cubic perovskite KMgF3 [Pm-3m] (+2.4% biaxial strain in the (001) plane) was studied in DFT (PBE), where its lowest optical phonon frequency at Γ (imaginary shown as negative) equals 129.0 cm-1, its average ε∞ equals 2.036, its zero-frequency electronic refractive index (directional average) equals 1.427 and its optical birefringence (extraordinary minus ordinary) equals -0.004. When unstrained KMgF3 (Pm-3m) is measured, the electronic permittivity is 1.85 (single crystal, infrared reflectivity at room temperature) and the refractive index is 1.404 (at 632.8 nm).

Within bond-order (force field), Cd₆Se₅Te [R3] is found to have a lowest optical phonon frequency at Γ (imaginary shown as negative) of 39.52 cm-1.

Within DFT (r2SCAN), CuCrS₂ [R3m] (+3% biaxial strain in the (0001) plane, other dimensions held) is found to have a lowest optical phonon frequency at Γ (imaginary shown as negative) of 65.99 cm-1.

ordered Zn₀.₂₅Cd₀.₇₅Te [P-43m] (-3.6% uniaxial strain along [110], other dimensions held) was studied in DFT-LDA, where its lowest optical phonon frequency at Γ (imaginary shown as negative) equals 29.74 cm-1.

Within PET-MAD-S 1.6 (machine-learned potential), AlBN₂ [P3m1] is found to have a lowest optical phonon frequency at Γ (imaginary shown as negative) of 318.3 cm-1.

Ba₂AlNbO₆ [P4/mmm] was studied in PET-OMat-S (machine-learned potential), where its lowest optical phonon frequency at Γ (imaginary shown as negative) equals 106.5 cm-1.

NiAs-type NiBi (-2% uniaxial strain along [0001]) was studied in DFT (r2SCAN), where its lowest optical phonon frequency at Γ (imaginary shown as negative) equals 92.09 cm-1.

Within AM05, ordered Sn₀.₁₂₅Si₀.₈₇₅ [P-43m] (+0.5% biaxial strain in the (001) plane) is found to have a lowest optical phonon frequency at Γ (imaginary shown as negative) of 93.20 cm-1.

Within PET-MAD-S 1.6 (machine-learned potential), a two-dimensional crystal of ordered Hf₀.₅Zr₀.₅Se₂ (+3% uniaxial strain along a shortest lattice vector, other dimensions held) is found to have a lowest optical phonon frequency at Γ (imaginary shown as negative) of 55.37 cm-1.

Within PET-MAD-S 1.6 (machine-learned potential), La₃PbN [Pm-3m] (at 1 GPa) is found to have a lowest optical phonon frequency at Γ (imaginary shown as negative) of 63.51 cm-1.

Cd3Hg2S3Se2 [R3m] (-0.5% biaxial strain in the (0001) plane) was studied in Stillinger-Weber (force field), where its lowest optical phonon frequency at Γ (imaginary shown as negative) equals 35.32 cm-1.

MgW [Cmmm] (-3% biaxial strain in the (010) plane, other dimensions held) was studied in DFT (PBEsol), where its lowest optical phonon frequency at Γ (imaginary shown as negative) equals 112.9 cm-1.

AlBNSb [P-6m2] was studied in DFT-LDA, where its lowest optical phonon frequency at Γ (imaginary shown as negative) equals -216.3 cm-1.

ordered Ge₀.₇₅Si₀.₂₅ [P3m1] was studied in rSCAN, where its lowest optical phonon frequency at Γ (imaginary shown as negative) equals 67.28 cm-1.

TlBiTe2 [R-3m] was studied in DFT (r2SCAN), where its lowest optical phonon frequency at Γ (imaginary shown as negative) equals 41.81 cm-1.

Within DFT (PBEsol), Ga₂AlN₃ [P3m1] (+3% biaxial strain in the (0001) plane) is found to have a lowest optical phonon frequency at Γ (imaginary shown as negative) of 125.4 cm-1.